Simulation summary

compound & space group & system & experiment & functional & remark & result \\
\hline
CoPtNi$_{2}$ & I$\bar{4}$m2 & - & - & HSE06 & - & maximum spin magnetic moment on a single atom 2.255 μB \\
W3MoCu2Co10 & P4/mmm & at 5 GPa & - & r2SCAN & doubtful: a reported test of magnetic order or of stability may not show what is said of it & maximum spin magnetic moment on a single atom 1.633 μB \\
monoclinic ferric niobate & P2/c & (001) biaxial strain, ε = -2% & - & LDA+U & - & maximum spin magnetic moment on a single atom 4.194 μB \\
MnZr3O8 & R-3m & - & - & rev-vdW-DF2 & - & maximum spin magnetic moment on a single atom 2.841 μB; median of the optical transition energies 5.695 eV \\
CdMnTe$_{2}$ & R3m & - & - & PBEsol+U & not the ground state & maximum spin magnetic moment on a single atom 4.512 μB \\
Ba$_{2}$VO$_{3}$ & C2/m & - & - & r2SCAN & - & maximum spin magnetic moment on a single atom 2.127 μB \\
Nb2RuIrO8 & Imm2 & - & - & sX-LDA & - & maximum spin magnetic moment on a single atom 0.917 μB \\
TiMnRuAl & F-43m & spins up-up-down-down & - & r2SCAN & - & maximum spin magnetic moment on a single atom 2.890 μB \\
Sr2CuMnO3Se & P4/nmm & - & ordered moment = 3.76 μB (for Mn, neutron powder diffraction) & HSE06 & - & maximum spin magnetic moment on a single atom 3.707 μB \\
PtMn & P4/mmm & +3% biaxial strain in the (100) plane, other dimensions held & unstrained PtMn (P4/mmm): ordered moment = 4.3 μB (powder, for Mn, 295 K, neutron diffraction) & MS-PBEl & - & maximum spin magnetic moment on a single atom 3.922 μB \\
Ba$_{2}$UMnS$_{6}$ & Fm$\bar{3}$m & +1.5% uniaxial deformation along [110] & - & r2SCAN & - & maximum spin magnetic moment on a single atom 4.171 μB; energy relative to the unstrained structure 1.211 meV/atom; uniaxial stress (tension positive) 1.048 GPa \\
Ag$_{2}$MnGeS$_{4}$ & I$\bar{4}$ & spin spiral with a rotation angle of 120° & - & rVV10 & - & maximum spin magnetic moment on a single atom 4.103 μB; energy relative to the ferromagnetically initialized state -19.02 meV per Mn atom \\
VI$_{3}$ (vanadium(III) iodide) & C2/m & - & - & rVV10 & - & maximum spin magnetic moment on a single atom 2.080 μB \\
Pb2Cu2Cr2TeS5 & Pm & - & - & HSE06 & - & maximum spin magnetic moment on a single atom 3.127 μB \\
FeSi (iron monosilicide) & F$\bar{4}$3m & - & - & LDA & - & maximum spin magnetic moment on a single atom 0.000 μB \\
TiFePb & P63/mmc & - & - & PBEsol & not the ground state; doubtful & maximum spin magnetic moment on a single atom 1.427 μB \\
CaMnF$_{6}$ & R$\bar{3}$ & - & - & OFR2 & - & maximum spin magnetic moment on a single atom 2.683 μB \\
SrCuF$_{4}$ & I4$_{1}$/a & - & - & optB88-vdW & - & maximum spin magnetic moment on a single atom 0.677 μB \\
CdMnSe$_{2}$ & Cm & (001) biaxial strain, ε = -1.6% & - & PBE0 & - & maximum spin magnetic moment on a single atom 4.457 μB \\
CrBrI$_{2}$ & Amm2 & - & - & r2SCAN & not the ground state & maximum spin magnetic moment on a single atom 3.143 μB \\
Li$_{2}$BaCrO$_{4}$ & I$\bar{4}$2m & udud magnetic order & - & PBEsol+U & - & maximum spin magnetic moment on a single atom 1.536 μB; E − E(FM start) -0.259 meV per Cr atom \\
CrGeF$_{4}$ & C2/c & - & - & r2SCAN & not the ground state & maximum spin magnetic moment on a single atom 3.741 μB \\
W2MnMgO8 & P2, #3 & parallel spins & - & HSE06 & - & maximum spin magnetic moment on a single atom 4.514 μB \\
SrCrO$_{2}$ & P4/mmm & (100) biaxial strain, ε = +2% & - & PBEsol+U & doubtful: the result may have an error that comes from the set-up or the analysis & maximum spin magnetic moment on a single atom 2.913 μB \\
Li$_{2}$MnCl$_{4}$ & I$\bar{4}$ & - & - & PBEsol & - & maximum spin magnetic moment on a single atom 4.239 μB; shear modulus (VRH average) 5.23 GPa; Young's modulus E in the Hill approximation 14.39 GPa; elastic modulus C$_{11}$ 23.33 GPa; elastic modulus C$_{12}$ 19.88 GPa; elastic modulus C$_{13}$ 16.70 GPa \\
Rb$_{2}$MoOCl$_{5}$ & I4mm & (110) biaxial strain, ε = +1% & - & LDA & - & maximum spin magnetic moment on a single atom 0.763 μB \\
RbMnBi & P4/nmm & - & ordered moment = 4.24 μB (for Mn, at 4.2 K, by neutron diffraction, on a powder) & LDA & - & maximum spin magnetic moment on a single atom 3.543 μB; magnetocrystalline anisotropy energy (positive for an easy axis) 0.417 meV/atom; volumetric magnetocrystalline anisotropy K$_{mc}$ (positive for easy axis, negative for easy plane) 2.262 MJ/m³; orbital moment m$_{orb}$ of the most strongly magnetic element 0.126 μB \\
Mn$_{2}$PbAl & P4/mmm & - & - & PBEsol+SOC & doubtful: the cells may differ in a second way, such as a distortion that only some of them made, so their differences needn't come from the stated change & maximum spin magnetic moment on a single atom 2.938 μB \\
Eu$_{4}$Sb$_{2}$O & I4/mmm & - & - & HSE06 & - & maximum spin magnetic moment on a single atom 6.732 μB \\
VMoO$_{5}$ (vanadyl molybdate) & P4/n & - & ordered moment = 0.41 μB (for V, 2 K, neutron powder diffraction) & SCAN & - & maximum spin magnetic moment on a single atom 0.967 μB \\
Au$_{2}$MnSiSe$_{4}$ & I$\bar{4}$2m & - & - & HSE06 & - & maximum spin magnetic moment on a single atom 4.452 μB \\
SrCr$_{2}$O$_{5}$ & P2$_{1}$/m & - & - & r2SCAN & - & maximum spin magnetic moment on a single atom 1.606 μB \\